First-principles data

When Cd2EuP2 (P-3m1) is measured, the saturation moment per atom is 1.38 μB (trigonal CaAl2Si2-type, 1.8 K, magnetometry). Calculations on Cd2EuP2 [P-3m1] with r2SCAN+D4 yield a net spin moment of 1.40 μB/atom. With DFT (PBEsol), we obtain for spinel Co3O4 (remark: in its own antiferromagnetic order) a net spin moment of 0.00 μB/atom. With PBE+D3, we obtain for pyrochlore Ti2Yb2O7 a net spin moment of 0.18 μB/atom. With HSEsol, we obtain for CuHo2BaO5 [Pnma] (remark: in its own antiferromagnetic order; 4f moments left out) a net spin moment of 0.00 μB/atom. Calculations on Ce3Ga3Ge2O10S3 [P-62c] with PBE0 yield a net spin moment of 0.14 μB/atom. With PBE0, we obtain for CeTl2P2S7 [P21/c] a net spin moment of 0.08 μB/atom. Measurements on Fe3Si (Fm-3m) find a saturation moment per atom of 1.2 μB (saturation magnetization). With BEEF-vdW, we obtain for Fe3Si [Fm-3m] a net spin moment of 1.31 μB/atom. Calculations on WCl4 [C2/m] with PBE+D3 yield a net spin moment of 0.00 μB/atom. Calculations on UAs2 [P4/nmm] with MS2 yield a net spin moment of 0.54 μB/atom. With LAK, we obtain for TaCl3 [C2/m] (remark: in its own antiferromagnetic order) a net spin moment of 0.00 μB/atom. As measured, Rh2Sm (Fd-3m) has a saturation moment per atom of 0.177 μB (cubic Laves). Calculations on C15 Rh2Sm with rev-vdW-DF2 (remark: 4f moments left out) yield a net spin moment of 0.00 μB/atom. With DFT (LDA), we obtain for MnI2 [P-3m1] (remark: in its own antiferromagnetic order) a net spin moment of 0.00 μB/atom.